Simulation summary

stishovite (SiO<sub>2</sub>) [P4<sub>2</sub>/mnm] by GGA-PBE -> cell volume per atom 8 Å3/atom [experiment: volume 7.75 Å³/atom (diffraction)]
HfRh3 [Pm-3m] by r²SCAN -> cell volume per atom 15 Å3/atom [experiment: volume 14.96 Å³/atom (diffraction)]
In<sub>3</sub>GaSc<sub>2</sub>N<sub>6</sub> [Cm] by r²SCAN -> cell volume per atom 15 Å3/atom
TaMoSe<sub>4</sub> [Cm] by optB88-vdW -> cell volume per atom 22 Å3/atom
SrCaH4 [Pmc21] by PET-MAD-S 1.6 (machine-learned potential) -> cell volume per atom 13 Å3/atom
ordered CdSe<sub>0.25</sub>S<sub>0.75</sub> [Pm-3m] by MACE-MPA-0 (machine-learned potential) -> cell volume per atom 22 Å3/atom
FeCoPd [P3m1] by EAM (force field) -> cell volume per atom 13 Å3/atom
Na8Mg3InPb4 [P-6m2] by PET-OMAD-S (machine-learned potential) -> cell volume per atom 29 Å3/atom
CdAl4 [R-3m] by SevenNet-0 (machine-learned potential) -> cell volume per atom 18 Å3/atom
Ta<sub>2</sub>CrSi<sub>6</sub> [C222] by MACE-MPA-0 (machine-learned potential) -> cell volume per atom 14 Å3/atom
alpha-Ta2C [P-3m1] by SevenNet-0 (machine-learned potential) -> cell volume per atom 14 Å3/atom [experiment: volume 13.77 Å³/atom (293 K, diffraction)]
Al<sub>6</sub>Ga<sub>2</sub>P<sub>7</sub>Sb [Cm] by GGA-PBE -> cell volume per atom 22 Å3/atom